Simulation summary

Task: estimate the HSEsol result for β-silicon carbide (remark: of the electrons alone, at long wavelengths).
Answer: index of refraction 2.53 and double refraction 0.000
Experimentally, it has a refractive index of 2.7 (3C, at 500 nm). Experimentally, SiC (moissanite, P63mc) has a size of the birefringence of 0.043 (synthetic).

Q: What does RPBE give for wulfenite (lead molybdate) in I4_1/a (remark: of the electrons alone, at long wavelengths)?
A: The index of refraction is 2.19 and the double refraction is 0.0884.
As measured, PbMoO4 (I41/a) has a refractive index of 2.39 (at 633 nm) and a size of the birefringence of 0.121 (wulfenite, at 589 nm).

Q: What does hybrid DFT (HSE06) give for rock-salt LiCl in Fm-3m (on the r2SCAN structure) (remark: on the structure from r²SCAN, of the electrons alone, at long wavelengths)?
A: The index of refraction is 1.68 and the double refraction is 0.000.
In the lab, it shows a refractive index of 1.662 (NaCl type, at 589 nm, 291 K).

Task: estimate the r²SCANh result for LaPO4 (lanthanum phosphate) in P2_1/c (remark: of the electrons alone, at long wavelengths).
Answer: index of refraction 1.79 and double refraction 0.0567
In the lab, it shows a refractive index of 1.787 (monazite, at 589 nm, middle principal value).

Q: What does r²SCAN+D3 give for Ruddlesden-Popper strontium orthotitanate in I4/mmm (remark: of the electrons alone, at long wavelengths)?
A: The index of refraction is 2.13 and the double refraction is 0.0517.

Task: estimate the BLYP result for NdPO4 in P21/c (remark: of the electrons alone, at long wavelengths).
Answer: index of refraction 1.85 and double refraction 0.0833
In experiments on it, the refractive index is 1.86 (monazite, at 589 nm, greatest principal value, natural mineral).

Task: estimate the HSEsol result for Ca3ZrSi2O9 in P2_1/c (remark: of the electrons alone, at long wavelengths).
Answer: index of refraction 1.74 and double refraction 0.0256
When it is measured, the refractive index is 1.67 (baghdadite, single crystal, at 589 nm, greatest principal value, natural, about 11% Ti on Zr site).

Q: What does r²SCAN+U with independent particles and G0W0's gap, at long wavelengths give for cubic rubidium manganese fluoride (on the r2SCAN+U structure)?
A: The index of refraction is 1.48 and the double refraction is 0.000.
As measured, RbMnF3 (Pm-3m) has a refractive index of 1.483 (powder, at 589 nm, grain immersion).

Task: estimate the hybrid DFT (HSE06) result for green phase Y211 (remark: of the electrons alone, at long wavelengths).
Answer: index of refraction 2.04 and double refraction 0.0534

Task: estimate the r²SCAN with independent particles and r²SCAN's gap, at 589 nm result for CaO (calcium oxide) (on the r2SCAN structure).
Answer: index of refraction 1.93 and double refraction 0.000
Experimentally, it has a refractive index of 1.837 (single crystal, at 589 nm, 298 K).

Task: estimate the r²SCAN+U with independent particles and G0W0's gap, at 589 nm result for spinel zinc chromite (on the r2SCAN+U structure).
Answer: index of refraction 2.18 and double refraction 0.00766

Q: What does r²SCAN+rVV10 with independent particles and r²SCAN+rVV10's gap give for weissbergite (thallium antimony sulfide) in P-1 (on the r2SCAN+rVV10 structure) (remark: at long wavelengths)?
A: The index of refraction is 3.18 and the double refraction is 0.536.

Task: estimate the DFT (LDA) result for 3R-copper aluminum oxide (remark: of the electrons alone, at long wavelengths).
Answer: index of refraction 2.39 and double refraction 0.372

Task: estimate the DFT-PBEsol result for Ba2GdNbO6 (barium gadolinium niobate) in I4/m (remark: of the electrons alone, at long wavelengths).
Answer: index of refraction 2.25 and double refraction 0.0264

Task: estimate the RPBE result for double perovskite strontium yttrium niobate (remark: of the electrons alone, at long wavelengths).
Answer: index of refraction 2.13 and double refraction 0.0108

Q: What does PBE0 give for barite-type lead sulfate (remark: of the electrons alone, at long wavelengths)?
A: The index of refraction is 1.81 and the double refraction is 0.0222.
As measured, PbSO4 (Pnma) has a refractive index of 1.88 (anglesite, at 589 nm, birefringent) and a size of the birefringence of 0.017 (anglesite, single crystal, at 589 nm).

Task: estimate the DFT (r2SCAN) result for InI (indium(I) iodide) in Cmcm (remark: of the electrons alone, at long wavelengths).
Answer: index of refraction 2.86 and double refraction 0.185

Q: What does RPBE give for BaCuB2O5 in C2 (remark: of the electrons alone, at long wavelengths)?
A: The index of refraction is 1.96 and the double refraction is 0.547.

Task: estimate the PBE0 result for Bi2O2Se (bismuth oxyselenide) in I4/mmm (remark: of the electrons alone, at long wavelengths).
Answer: index of refraction 3.19 and double refraction 0.370

Task: estimate the DFT-PBE result for BaTm2ZnO5 in Pnma (remark: of the electrons alone, at long wavelengths).
Answer: index of refraction 2.12 and double refraction 0.0200

Q: What does HSEsol give for hexagonal perovskite Ba5Ta4O15 (remark: of the electrons alone, at long wavelengths)?
A: The index of refraction is 2.06 and the double refraction is 0.101.

Q: What does HSEsol give for trigonal selenium (remark: of the electrons alone, at long wavelengths)?
A: The index of refraction is 2.95 and the double refraction is 0.683.
Experimentally, it has a refractive index of 2.737 (trigonal, single crystal, at 1150 nm, in the basal plane, 296 K) and a size of the birefringence of 1.04 (trigonal).

Task: estimate the PBE+D3 result for diamond cubic Si in Fd-3m (remark: of the electrons alone, at long wavelengths).
Answer: index of refraction 3.59 and double refraction 0.000
As measured, it has a refractive index of 3.42 (mid-infrared).

Task: estimate the DFT-PBE result for CoNb2O6 (cobalt niobate) in Pbcn (remark: of the electrons alone, at long wavelengths).
Answer: index of refraction 2.78 and double refraction 0.303